- silicon monophosphide (space group #107): PBEsol resistivity from phonons at 300 K (in the basal plane) 2.963 μΩ cm, resistivity from phonons at 300 K (along c) 23.32 μΩ cm, electron-phonon coupling constant λ 0.292, electrons' mean free path at 300 K 25.93 nm
- PtMg2 (space group #15): HSE06 formation energy -0.7 eV/atom [experiment: PtMg2 (I4/mcm): formation enthalpy = -195.6 kJ/mol (powder, 298 K, solution calorimetry in tin)]